DFT results

Formula	Space group	Case	observed	Functional	Remark	Result
EuGa2Se4	Fddd	-	-	optB86b-vdW	-	spin moment of Eu 6.81 μB
LaPdBi	F4̄3m	-	a = 6.82 Å	SCAN	-	lattice constant a 6.888 Å
monoclinic WO₃	P2₁/c	structure relaxed at the r²SCAN level	band gap 2.8 eV (monoclinic)	r²SCANh	-	calculated band gap 2.77 eV
rutile MnF2	P42/mnm	on the r2SCAN+D4 structure	electronic permittivity 2.25 (rutile, single crystal, along c, infrared reflectivity)	HSE06	on the structure from r²SCAN+D4	electronic permittivity 2.30